DFT results

- bare AlN(10-10), surface Al atom (bonded to 3 N; 0.2 Å below the surface's top heavy atom; one of 6 alike): r2SCAN+rVV10 smallest bonded Al–N distance 1.76 angstrom, largest bonded Al–N distance 1.83 angstrom
- CH adsorbed on O-precovered Rh(111) with 11.9 O atoms per nm², 1.01 nm² of surface per periodic cell: r2SCAN+rVV10//rev-vdW-DF2 (remark: the same calculation in rev-vdW-DF2 missed its lab check on clean surfaces; the slab's lower magnetic state isn't used) formation energy referenced to gas-phase CH4 and H2 1.54 eV, change in adsorption energy relative to the clean surface (positive = weaker binding) 0.95 eV
- SiO2 (amorphous, densified), one Ar atom, in the ring of 10 Si and 10 O forming one cell's limiting constriction, whose centre lies 1.99 Å from the nearest atom of the undistorted network, shortest contact 2.53 Å for Ar···O: r2SCAN+rVV10 (remark: not checked against measurements; the glass is a bond-switching model) energy barrier for permeation from the gas phase to the highest saddle point on the most favourable path through the glass 2.33 eV, activation energy for diffusion, from the most stable site to the top of the easiest path through the glass 2.30 eV, permeation-barrier zero-point correction ΔE_ZPE 0.03 eV
- gas-phase ion-pair formation e⁻ + HfMeF → HfMe⁺ + F⁻ + e⁻: ωB97M-V//ωB97X-D3(BJ) (remark: not checked against measurements; the spin-orbit correction may lower a closed shell slightly too much; spin-contaminated) thermochemical reaction threshold ΔE(0 K) 9.84 eV
- Cd2AuAg (Fm-3m): DFT-r2SCAN (remark: the lattice has imaginary phonons at 295 K in one or more functionals) lattice constant a 6.692 angstrom [expt.: a = 6.646 Å (diffraction)]
- amorphous InGaZnO4, Zn atom (with a share of the trapped electrons; neighbours O at 1.96, 2.02 and 2.05 Å; nearest metal Ga at 2.34 Å; 2.4 Å from the defect) at interstitial H (charge -1; as a hydroxyl; nearest metals Zn at 2.4 Å, Zn at 2.5 Å, Zn at 2.6 Å, In at 2.6 Å and Ga at 2.8 Å): r2SCAN ΔSCF (remark: not checked against measurements; a learned potential made the glass; it may ionize in a larger cell; metals trap two of the electrons, and in HSE06 such forms are almost never as stable as charge +1; without the cell's charged background, about 0.2 eV higher per unit of positive charge) ΔBE(Zn 2p) relative to the Zn mean in the defect-free film -0.35 eV
- β-Si3N4(0001) surface with NH2 and NH densities of 6.0 and 6.0 per nm², after 1.3 HF per nm² were adsorbed, reaction HF(g) → HF(surface, split or whole), simulation cell with a 1.50 nm² cross-section parallel to the surface: RPBE//r2SCAN+rVV10 (remark: not checked against measurements) average reaction energy from zero to this coverage -0.86 eV, avg. reaction energy, initial coverage 0.7 nm⁻², final coverage as stated -1.08 eV
- fcc Cu Σ9 (114)[1-10] symmetrical tilt grain boundary with Cl impurity, area per solute atom of 1.08 nm²: DFT-PBEsol (remark: only its sign in r2SCAN was checked against measurements) change in ideal work of separation per segregant atom, Rice-Wang thermodynamic model, segregant remaining at its as-fractured site (negative if embrittling) -2.21 eV
- slab model of the orthorhombic Pca21 Hf0.5Zr0.5O2 (010) surface (free-standing, 6 cation layers), polar axis: c, cation order: alternating Hf/Zr planes, biaxial strain: +3%, adsorbates: none: r2SCAN+rVV10 (remark: not checked against measurements; the k-mesh can miss a band edge) VBM depth below the mean vacuum level of the two faces 7.42 eV, electron affinity averaged over both surfaces 3.44 eV, calculated bandgap energy (counting any surface states) 4.0 eV
- the first transition state in the aqueous cleavage of the Si-Si bond of Si(OH)3-SiH3 (a cluster model of silicon) by F⁻ with NH4⁺, 3 further explicit waters, etchant at 1 mol/L, its parts already together, associative path; at this point: Si-F forms: ωB97M-V/SMD//B3LYP-D4 Wiberg bond index (WBI) for the Si-Si bond to the departing group 0.90, IAO-derived charge of the silicon center 1.55 e, leaving Si atom charge (IAO) 0.30 e, Wiberg index for the partially formed Si-F bond 0.08
- the gas-phase reaction SnMe3(CF3) → SnMe2(CF3) + Me: PBE0-D3(BJ) Sn-C bond distance to the departing ligand in the reactant complex 2.138 angstrom, total bond order to the leaving ligand (Wiberg-Mayer analysis) 0.89, k_rel (relaxed force constant) of the bond undergoing dissociation 218 N/m, total Bader charge of the departing ligand in the reactant complex -0.36 e, unrelaxed electronic dissociation energy 333 kJ mol⁻¹
- aqueous cleavage of the Si-O bond of Si(OH)3-OAl(OH)3⁻ (a cluster model of a silicate of Al) by F⁻, with 3 extra explicit water molecules and 1 M etchant, via an associative route: PBE0-D3(BJ)/SMD//B3LYP-D4 (remark: this method missed its lab check; continuum solvation is poor at so high a charge; the metal has fewer neighbors than in many solids, so may react far more easily than its film; the metal may hold too few waters; forms with a further bridge, which can be much lower, were left out) largest free energy barrier at 25 °C measured from the reactants or any preceding minimum 97.7 kJ mol⁻¹, log10 of the per-bond transition state theory rate in s⁻¹ at 25 °C in 1 M etchant -4.3